DFT results

Experiment gives RbLaS2 (R-3m) a band gap of 3.84 eV (doped, band edge in photoluminescence excitation). At the HSE06@PBE level, RbLaS2 [R-3m] (-1.2% biaxial strain in the (10-10) plane) shows a theoretical band gap of 3.5 eV.
According to HSE03, ordered ZnS₀.₅Se₀.₅ [P4̄m2] has a theoretical band gap of 2.6 eV.
Experiment gives unstrained NbP (non-centrosymmetric tetragonal, I41md) a band gap of 0 eV (metallic, no gap). According to r²SCAN, NbP [I4₁md] ((100) plane strained biaxially by -3%) has a theoretical band gap of 0.0 eV.
According to r²SCAN, TaMo₂C₃ [P6̄m2] (+1.6% strain applied along the [0001] axis) has a theoretical band gap of 0.0 eV.
At the GGA-PBEsol level, PdNi₃Ge₄ [Pm] (at 4.5 GPa) shows a theoretical band gap of 0.0 eV.
Measurements on TiO2 (TiO2(B)) find a band gap of 3.0 eV (n-type). According to HSE, baddeleyite-type TiO2 [P21/c] has a theoretical band gap of 3.8 eV.
Experiment gives Ga2S3 (Cc) a band gap of 3.05 eV (monoclinic, single crystal, 300 K, thermoreflectance). According to GGA-PBE, monoclinic Ga₂S₃ has a theoretical band gap of 1.7 eV.
According to LAK, Ca6Sb3Br2Cl [P31m] has a theoretical band gap of 1.8 eV.